According to OFR2, Zr6RhGa (space group F4132) has a V/N of 20 A^3/atom. At the r²SCAN level, La2TbAu2As4 (space group C2/m) (treated as non-magnetic) shows a V/N of 25 A^3/atom. According to OFR2, L10 NiPt has a V/N of 13 A^3/atom. At the r²SCAN level, Eu3F7 (space group P63/m) shows a V/N of 17 A^3/atom. At the r²SCAN level, RbCu3Te2 (space group P-3m1) shows a V/N of 32 A^3/atom. At the r²SCAN level, Ag3NbO4 (space group C2/c) shows a V/N of 14 A^3/atom. According to r²SCAN, Ba4ZrTi3O12 (space group I4mm) has a V/N of 13 A^3/atom. At the r2SCAN+rVV10 level, TiTa3S6 (space group P63/mcm) shows a V/N of 18 A^3/atom. When Mn (I-43m) is measured, the volume is 12.21 Å³/atom (298 K, diffraction). At the r²SCAN level, Mn (space group I-43m) shows a V/N of 14 A^3/atom. At the r²SCAN level, TiMoAl2Si2 (space group F222) shows a V/N of 15 A^3/atom. In experiments on LaScO3 (Pnma), the volume is 13.31 Å³/atom (diffraction). According to PBEsol, orthorhombic LaScO3 (space group Pnma) has a V/N of 13 A^3/atom. According to r2SCAN+rVV10, HgNbS2 (space group P63/mmc) has a V/N of 21 A^3/atom. Measurements on Bi2Se3 (R-3m) find a volume of 28.38 Å³/atom (diffraction). At the vdW-DF3-opt2 level, alpha-Bi2Se3 shows a V/N of 29 A^3/atom. At the r2SCAN+U level, K2V3O8 (space group P4bm) shows a V/N of 16 A^3/atom. According to r2SCAN+rVV10, ordered Sb2Te1.5Se1.5 (space group Cm) has a V/N of 30 A^3/atom. At the r²SCAN level, Zr8Sn15TcO47F (space group P1) shows a V/N of 12 A^3/atom. According to r²SCAN, Zr32O9N27 (space group P31m) has a V/N of 13 A^3/atom. According to r2SCAN+rVV10, Ta4Mo3Te14 (space group P-62c) has a V/N of 28 A^3/atom. According to r²SCAN, Sr11Si4O19 (space group I-4m2) has a V/N of 16 A^3/atom. According to r²SCAN, PbSm2ZrO7 (space group P-4m2) has a V/N of 14 A^3/atom. According to r²SCAN, SrPr2Lu2O7 (space group P21) has a V/N of 15 A^3/atom. At the r2SCAN+rVV10 level, PdCO3 (space group Pnma) shows a V/N of 12 A^3/atom. At the r2SCAN+rVV10 level, BaSrTeSe (space group R3m) shows a V/N of 36 A^3/atom. According to rev-vdW-DF2, WBSe3 (space group R3m) has a V/N of 19 A^3/atom. At the r²SCAN level, Pd5Be4P (space group Amm2) shows a V/N of 12 A^3/atom. At the r²SCAN level, Ni2GaAlSi (space group P3m1) shows a V/N of 13 A^3/atom. At the r²SCAN level, Hf12N13 (space group P-1) shows a V/N of 12 A^3/atom. At the r2SCAN+rVV10 level, Ti20S21 (space group Pmm2) shows a V/N of 15 A^3/atom. At the HSE06 level, B5O6Br3 (space group R-3c) shows a V/N of 19 A^3/atom. According to r2SCAN+rVV10, Ca9Sn7Se16 (space group Pm-3n) has a V/N of 26 A^3/atom. At the r²SCAN level, LiMnIrSb (space group F-43m) shows a V/N of 15 A^3/atom. At the r²SCAN level, ScGa15N16 (space group I-43m) shows a V/N of 12 A^3/atom.